| formula | symmetry | system | theory | remark | result | measured |
|---|---|---|---|---|---|---|
| Ag5CuGaSn | Pmm2 | -0.75% uniaxial strain along [100] | GGA-PBE | - | a 4.643 Å; b 5.976 Å; lattice parameter c 5.099 Å; density ρ 9.288 g/cc; ⟨d_NN⟩ 2.835 Å; min. Ga–1NN distance 2.796 Å | - |
| rhombohedral barium metatitanate | - | - | HSE06 | - | calculated E_g^dir 4.163 eV | BaTiO3 (P4mm): smallest direct gap = 3.05 eV (298 K, optical absorption) |
| InB5N6 | P-62m | at 4 GPa | GFN1-xTB (tight binding) | doubtful | m_h* (harmonic average over directions) 1.165 m0 | - |
| NaCl-type silver monoiodide | - | - | PBE+D3(BJ) | - | volume 27.4 A^3/atom | AgI (P6mm): volume = 34.45 Å³/atom (diffraction) |
| Ge2SSe | Pmn21 | +2.4% biaxial strain in the (010) plane | rev-vdW-DF2 | doubtful | m_h* (harmonic average over directions) 1.159 m0 | - |
| Sn2BiNbO6 | Amm2 | - | r²SCAN | doubtful | m_h* (harmonic average over directions) 0.819 m0 | - |
| Li3SrScTe4 | P-43m | - | SevenNet-0+D3(BJ) (machine-learned potential) | - | formation enthalpy -0.95 eV per atom | - |
| Al6AsSb5 | Cm | - | GGA-PBEsol | - | mean distance d_avg of the 4 nearest atoms from the Al site 2.637 Å | - |